Computed values

With DFT-HSE06, we obtain for a (010)-oriented surface of CsZnAs (C2/m, no. 12) (10.4 Å film) a theoretical smallest direct gap of 1.756 eV.
With HSE03+SOC, we obtain for AuCuSeS3 (P2_1/m, no. 11) a theoretical smallest direct gap of 1.528 eV and a hole mass (harmonic mean over directions) of 1.042 m_e.
With DFT-HSE06, we obtain for a (100)-oriented surface of KAuCl2 (C2/m, no. 12) (12.2 Å film) a theoretical smallest direct gap of 5.081 eV.
Calculations on a (010) film of La2OS2 (about 8 Å thick (on the ordered crystal's own axes)) with DFT-HSE06 yield a theoretical smallest direct gap of 3.110 eV.
Calculations on a (100)-oriented surface of RbNa2SbO4 (I-42m, no. 121) (14.9 Å film) with HSE12s yield a theoretical smallest direct gap of 4.401 eV.
With DFT-r2SCAN, we obtain for a (001)-oriented surface of indium monophosphide (InP) (P4_2/mnm, no. 136) (6.2 Å film) a theoretical smallest direct gap of 0.751 eV. In experiments on bulk InP (cubic (-43m), F-43m), the band gap is 1.35 eV.
With DFT-HSE06, we obtain for a (010)-oriented surface of wolframite-type scandium orthoniobate (P2/c, no. 13) (17.0 Å film) a theoretical smallest direct gap of 5.267 eV. As measured, ScNbO4 (P2/c) has an optical gap of 4.8 eV (from a fit with excitons, not a Tauc plot, at room temperature, by diffuse reflectance, on a powder).
Calculations on the (010) surface of MgCd3HgTe5 (Cm) (4.6 Å film) with DFT-HSE06 yield a theoretical smallest direct gap of 2.692 eV.
Calculations on Zr2Pt2GaBi (I-42d, no. 122) with DFT-r2SCAN yield a theoretical smallest direct gap of 1.084 eV.
Calculations on a (010)-oriented surface of orthorhombic zinc germanium dinitride (6.4 Å film) with DFT-HSE06 yield a theoretical smallest direct gap of 2.934 eV. Measurements on bulk ZnGeN2 (Pna21) find a band gap of 3.42 eV (powder).
With DFT-HSE06, we obtain for a (11-20)-oriented surface of La2ZnPtO6 (R-3, no. 148) (8.5 Å film) a theoretical smallest direct gap of 2.219 eV.
With DFT-HSE06, we obtain for Ga2AlAs3 (C2, no. 5) a theoretical smallest direct gap of 1.732 eV.
Calculations on a (010)-oriented surface of InAl2P2As (Cm, no. 8) (8.0 Å film) with DFT-HSE06 yield a theoretical smallest direct gap of 2.352 eV.
Calculations on a (100)-oriented surface of CsRbPdSe2 (Imm2, no. 44) (3.8 Å film) with HISS yield a theoretical smallest direct gap of 1.694 eV.
Calculations on a sheet of AsS2 (C2, no. 5) (3 layers) with HSE06+D3 yield a theoretical smallest direct gap of 3.213 eV and a hole mass (harmonic mean over directions) of 0.585 m_e.
With DFT (LDA), we obtain for a (100)-oriented surface of Sr2AlBiO6 (I4/m, no. 87) (11.1 Å film) a theoretical smallest direct gap of 0.382 eV.